r2SCAN+rVV10 gives AgIn4Ni in P4/mmm, tetragonal a density of electronic states g(E) within roughly 0.2 eV on either side of the Fermi level of 0.342 states/eV per atom.
PBEsol predicts that BaMnGa2Ge in P4/mmm (+1.2% biaxial strain in the (100) plane) has a calculated E_gap of 0.0 eV.
optB88-vdW gives CdHgS2 in P-4m2, tetragonal (at 8 gigapascals) an atomic volume of 24 A^3/atom.
AM05 gives AgAu in P4/nmm, tetragonal (at the lattice parameters of AgIn) a calculated E_gap of 0.0 eV.
WC predicts that LiMgSb in P63mc, hexagonal has a calculated E_g (direct) of 1.309 eV.
r2SCAN gives Ga5P3Sb2 in R3m, rhombohedral (ε_biax = +1% in the (11-20) plane) a lowest q = 0 optical phonon frequency ν_opt (minus sign if imaginary) of 40.77 cm-1.
LDA gives NaTlSe2 in P-6m2 a formation energy from the elements of -0.5 eV per atom.
PBEsol gives Rh3Al in P63/mmc a ρ_ph(300 K) in the ab plane of 32.46 uOhm cm, a ρ_ph(300 K) along c of 34.90 uOhm cm, a λ_e-ph of 0.374 and an electron mean free path at room temperature of 4.749 nm.
r2SCAN+SOC predicts that Na2ScInI6 in R3 has a formation energy from the elements of -1.4 eV per atom.
r2SCAN+SOC gives MgSc3Ag2 in P4/mmm (on the lattice of MgSc3Pd2) a density of electronic states g(E) within roughly 0.2 eV on either side of the Fermi level of 0.821 states/eV per atom.
When unstrained SeZn (F-43m) is measured, the band gap is 2.69 eV (direct). DSH gives zinc blende SeZn (uniaxially strained by +3% along [111], zero transverse strain) a calculated E_gap of 2.6 eV.
DD-RSH-CAM+SOC gives NaAgPbCdCl6 in R3 a calculated E_gap of 5.4 eV.
PBEsol predicts that Al2Ge2O8Sr in P-3, trigonal has an elastic tensor component C44 of 28.35 GPa, a polycrystalline Poisson's ratio ν (Hill average) of 0.325, a longitudinal wave velocity of the polycrystalline aggregate of 6.097 km s⁻¹, a polycrystalline shear wave velocity of 3.103 km s⁻¹ and a θ_D from the mean sound velocity of 423.5 K.
rSCAN gives Cu2Al3 in I4/mmm (remark: doubtful: it includes the strain energy of another functional's geometry) a formation energy from the elements of -0.1 eV per atom.
rSCAN predicts that Ta4C2SiGe in P-6m2 has a calculated E_gap of 0.0 eV.
As measured, BN (hexagonal (h-BN), P63/mmc) has a smallest direct gap of 6.45 eV (film, doped, 300 K, photocurrent excitation spectroscopy). DD-PBE0 predicts that BN in P-6m2, hexagonal has a calculated E_g (direct) of 6.675 eV.